Computed values

Calculations on ordered Hg₀.₄Zn₀.₆S₀.₈Se₀.₂ (space group #119) with DFT (PBEsol) (remark: doubtful: two programs disagree under PBEsol) yield a mean lattice thermal conductivity at 300 K of 1.088 W/(m K) and a mean lattice thermal conductivity at 300 K with a single isotope of each element of 1.117 W/(m K). With DFT (r2SCAN), we obtain for GeO2 (space group Pna21) (remark: doubtful) a mean lattice thermal conductivity at 300 K of 7.481 W/(m K) and a mean lattice thermal conductivity at 300 K with a single isotope of each element of 7.550 W/(m K). Experiment gives GeO2 (P42/mnm) a thermal conductivity of 52.9 W/(m K) (film, 1100 nm, along c, 300 K, time-domain thermoreflectance). Calculations on Ba4HfSnO8 (space group Cmmm) with DFT (r2SCAN) yield a mean lattice thermal conductivity at 300 K of 4.887 W/(m K) and a mean lattice thermal conductivity at 300 K with a single isotope of each element of 4.903 W/(m K). Calculations on ordered AlP₀.₈As₀.₂ (space group #119) (under 2 GPa pressure) with PET-OMat-S (machine-learned potential) yield a mean lattice thermal conductivity at 300 K of 43.11 W/(m K), a lattice thermal conductivity across the c axis at 300 K of 51.02 W/(m K) and a mean lattice thermal conductivity at 300 K with a single isotope of each element of 43.11 W/(m K). With DFT (r2SCAN), we obtain for zincblende AlN a mean lattice thermal conductivity at 300 K of 308.8 W/(m K) and a mean lattice thermal conductivity at 300 K with a single isotope of each element of 309.3 W/(m K). When AlN (wurtzite, P63mc) is measured, the thermal conductivity is 2.5 W/(cm K), or 250 W/(m K) (single crystal, 300 K). Calculations on RbLi2Sb (space group R-3m) with DFT (PBEsol) (remark: doubtful) yield a mean lattice thermal conductivity at 300 K of 1.359 W/(m K) and a lattice thermal conductivity along the c axis at 300 K of 0.493 W/(m K). With PET-OMAD-S (machine-learned potential), we obtain for ordered InTe₀.₅S₀.₅ (space group #31) (remark: doubtful) a mean lattice thermal conductivity at 300 K of 1.835 W/(m K) and a mean lattice thermal conductivity at 300 K with a single isotope of each element of 1.843 W/(m K). Calculations on BaY₂O₄ (space group #227) ((110) biaxial strain, ε = +1.5%) with PET-OMAD-S (machine-learned potential) yield a mean lattice thermal conductivity at 300 K of 6.310 W/(m K) and a mean lattice thermal conductivity at 300 K with a single isotope of each element of 6.322 W/(m K). When unstrained BaY2O4 (Pnma) is measured, the thermal conductivity is 3.9 W/(m K) (polycrystal, 88% dense, 298 K, laser flash with Neumann-Kopp heat capacity). Calculations on CaCN2 (space group R-3m) with DFT (r2SCAN) (remark: doubtful: two programs disagree under PBEsol) yield a mean lattice thermal conductivity at 300 K of 15.97 W/(m K), a lattice thermal conductivity across the c axis at 300 K of 16.44 W/(m K), a lattice thermal conductivity along the c axis at 300 K of 15.02 W/(m K) and a mean lattice thermal conductivity at 300 K with a single isotope of each element of 16.20 W/(m K). Calculations on ZnTe (+2.25% shear deformation between [110] and [001]) with PET-OMAD-S (machine-learned potential) yield a mean lattice thermal conductivity at 300 K of 23.13 W/(m K) and a mean lattice thermal conductivity at 300 K with a single isotope of each element of 24.13 W/(m K). In the lab, unstrained ZnTe (F-43m) shows a thermal conductivity of 0.18 W/(cm K) (300 K, lattice part). Calculations on TiSn₃O₈ (space group #21) with DFT (PBEsol) yield a mean lattice thermal conductivity at 300 K of 12.52 W/(m K) and a mean lattice thermal conductivity at 300 K with a single isotope of each element of 12.69 W/(m K). With PET-OMat-S (machine-learned potential), we obtain for Ga4NP2As (space group P-4m2) a mean lattice thermal conductivity at 300 K of 15.98 W/(m K), a lattice thermal conductivity across the c axis at 300 K of 17.23 W/(m K), a lattice thermal conductivity along the c axis at 300 K of 13.49 W/(m K) and a mean lattice thermal conductivity at 300 K with a single isotope of each element of 16.24 W/(m K).